Calculated properties

## trigonal Ca2Au2PSb (space group P3m1, #156), at 4 GPa
GGA-PBEsol results
average volume per atom: 21 Å³ per atom

## tetragonal MgAg2GeS4 (space group I-4, #82), on the lattice of MgAg2SnS4
PBEsol+D3(BJ) results
theoretical min. direct gap: 1.015 eV

## rhombohedral InGa2Al2N5 (space group R3m, #160)
evGW0@PBEsol results
theoretical min. direct gap: 2.077 eV

## trigonal KAgPtF6 (space group P312, #149)
DFT-LDA results
remark: doubtful: it relaxed to a cell whose proportions differ from the given one's by over 8%
m_e*: 4.04 m_e

## orthorhombic Zn3STe2 (space group Imm2, #44)
MS2 results
remark: doubtful: it includes the strain energy of another functional's geometry
ΔH_f: -0.5 eV per atom

## cubic ordered Hf0.5Ti0.5Ru (space group Fm-3m, #225), -1.2% biaxial strain in the (001) plane
r²SCAN results
average volume per atom: 15 Å³ per atom

## trigonal ZnHfN2 (space group P3m1, #156)
QSGW results
theoretical min. direct gap: 3.934 eV

## trigonal HfMn2Pt9 (space group P-3m1, #164)
GGA-PBEsol results
theoretical E_gap: 0.0 eV

## tetragonal KAgC2 (space group P4/mmm, #123)
r²SCAN results
average volume per atom: 24 Å³ per atom

## tetragonal Cu2InAlTe4 (space group I-42m, #121)
GGA-PBEsol results
ΔH_f: -0.3 eV per atom

## tetragonal BaPt2Zn4 (space group I4/mmm, #139)
MACE-MPA-0 (machine-learned potential) results
bulk modulus B: 90 GPa

## Li2TiN2 (space group P-3m1), +2.4% uniaxial strain along [1-100]
r²SCAN results
mean ε_trans: -0.502 %

## tetragonal BaCaW2S8 (space group I-4, #82)
r²SCAN results
average volume per atom: 27 Å³ per atom

## tetragonal PtNiCu6 (space group P4/mmm, #123)
r²SCAN-L results
ΔH_f: -0.1 eV per atom

## monoclinic CrCuTe4 (space group P2/m, #10)
GGA-PBEsol results
magnetic moment: 0.4 μB per atom

## monoclinic InAl4As2Sb3 (space group Cm, #8), -2% uniaxial strain along [010]
PET-OMAD-S+D3(BJ) (machine-learned potential) results
remark: without LO-TO splitting
top zone-centre optical mode: 355 cm^-1

## tetragonal barium triselenide (space group P-42_1m, #113)
ωB97X results
theoretical E_gap: 6.6 eV
experimental value: band gap 1.6 eV (powder, optical absorption edge)

## rhombohedral Nb2AlC (space group R3m, #160)
r²SCAN results
remark: without LO-TO splitting
top zone-centre optical mode: 632 cm^-1

## ilmenite-type ZnTiO3 (space group R-3), -1.2% biaxial strain in the (0001) plane
GGA-PBEsol results
strain energy per atom: 3.794 meV/atom
average in-plane stress (tensile positive): -5.003 GPa

## monoclinic Na2SbInTe4 (space group P2/m, #10)
r²SCAN results
remark: without LO-TO splitting
top zone-centre optical mode: 171 cm^-1

## vacancy-ordered double perovskite cesium hafnium bromide (space group Fm-3m, #225)
r²SCAN results
wavenumber of the lowest-lying optical phonon at the Brillouin zone centre (negative if imaginary): 31.64 cm^-1
mean electronic dielectric constant ε_∞: 3.140
polarization-averaged long-wavelength refractive index: 1.772
birefringence (n_e − n_o): 0.000

## orthorhombic AlBN2 (space group Pmn2_1, #31)
M06-2X results
theoretical E_gap: 8.5 eV

## cubic MgLaCd2 (space group Fm-3m, #225)
MACE-MPA-0 (machine-learned potential) results
average volume per atom: 26 Å³ per atom

## rhombohedral ordered Ti1.5Zr1.5Au (space group R32, #155), on the lattice of Ti3Nb3Au2
HSE results
theoretical E_gap: 0.0 eV

## tetragonal lanthanum tantalate (space group I4_1/a, #88)
r²SCAN+D3(BJ)-ATM results
static k value: 16
experimental value: LaTaO4 (monoclinic P21/c): static permittivity 21.2 (ceramic, 300 K, infrared reflectivity fit)

## hexagonal Cd2MnSe3 (space group P6_3mc, #186)
GGA-PBEsol results
remark: not the ground state; without LO-TO splitting
top zone-centre optical mode: 232 cm^-1

## Ar (space group Pm-3n), at 1.5 GPa
rVV10 results
remark: doubtful: two programs disagree under rVV10
wavenumber of the lowest-lying optical phonon at the Brillouin zone centre (negative if imaginary): 35.02 cm^-1

## tetragonal MgZr3 (space group I4/mmm, #139), +1.5% biaxial strain in the (001) plane
EAM (force field) results
average volume per atom: 23 Å³ per atom

## CdGa2Se2Te2 (space group C2)
r²SCANh results
theoretical min. direct gap: 2.066 eV

## orthorhombic VCu2 (space group Cmcm, #63)
r²SCAN results
electronic density of states near the Fermi level (within about 0.4 eV): 0.750 states/eV per atom
highest zone-center phonon frequency of the computed cell: 299.3 cm^-1

## L12 PtNi3, +0.5% biaxial strain in the (001) plane
r²SCAN+rVV10 results
electronic density of states near the Fermi level (within about 0.2 eV): 1.219 states/eV per atom
mean carrier speed at the Fermi energy: 3.007 10⁵ m/s
DOS spin polarization near E_F: -74.54 %
largest on-site spin moment: 0.879 μ_B
strain energy per atom: 0.605 meV/atom
average in-plane stress (tensile positive): 1.545 GPa

## tetragonal cadmium silicon phosphide (space group I-42d, #122), +2.4% uniaxial strain along [110]
r²SCAN results
static k value: 12